DFT results

## W5NbTa2Ge2Si14 (No. 38), close pair
CHGNet 0.3.0 (machine-learned potential) results
pair binding energy (negative = bound): 0.049 eV

## Co4Fe5 (No. 139)
EAM (force field) results
remark: without LO-TO splitting
top zone-centre optical mode: 292 cm⁻¹

## WRu2Zn (P4/mmm)
optB88-vdW results
computed band gap: 0.00 eV

## (100)-oriented Ag2S3 surface (No. 43), 9.0 Å film
WC results
computed band gap: 0.79 eV

## NbS (niobium monosulfide) (No. 156), Sc_Nb defect, 1 in 18
DFT-PBEsol results
ΔE_sub: -1.87 eV

## ordered In0.125Al0.875P0.625As0.375 (No. 8), neutral Cu_i defect, 32-atom cell, from the pure elements
DFT-PBEsol results
formation energy E_f: 1.70 eV

## NiFeAs (No. 189), Cu_Ni defect, 1 in 9
HSEsol results
remark: not the ground state
DOS within ~0.4 eV of EF: 0.271 states/eV per atom
spin polarization near the Fermi level: 15.01 %
total spin moment per cell: 27.55 μB
maximum spin magnetic moment on a single atom: 3.109 μB

## Sb2SeTe2 (No. 10)
HSE06+D3(BJ) results
volume: 28.7 Å^3/atom
measured: Sb2SeTe2 (R-3m): volume = 30.32 Å³/atom (302 K, diffraction)

## (110)-oriented In2AuPd surface (No. 225), 7.0 Å film
r²SCAN+rVV10 results
E_surf: 0.83 J/m2

## V2TaHfS8 (No. 10), isolated sheet, 2 layers
r²SCAN+D3(BJ) results
magnetization M: 0.24 μB/atom

## AgCu4Al2, (100) film, about 8 Å thick (on the ordered crystal's own axes), with Ni for the outermost Ag
DFT-PBEsol results
WF: 4.33 eV

## Al2HgS4 (No. 82), Ge_Al defect (site 2 of 2), 1 in 16
DFT-PBEsol results
remark: doubtful: the moment doesn't fit the electron count, so bands are partly filled on this k-mesh
total spin moment per cell: 0.881 μB
maximum spin magnetic moment on a single atom: 0.164 μB

## Fe2SiGe7As3P5 (P1)
DFT-r2SCAN results
reciprocal of the direction-averaged inverse hole effective mass: 2.263 m_e
median optical excitation energy: 3.583 eV
energy relative to the composition-weighted average of Fe2Si8As3P5 and Fe2Ge8As3P5 in their P1 forms: 6.784 meV/atom

## Pd2Se3, isolated sheet
HISS results
valence band maximum below the vacuum level: 6.02 eV

## (11-20)-oriented Cu3NiCo2 surface (No. 156), 6.2 Å film
DFT-PBEsol results
computed band gap: 0.00 eV

## BaMg, (101) film, about 12 Å thick, with Ca for the outermost Ba
HSEsol+SOC results
WF: 2.97 eV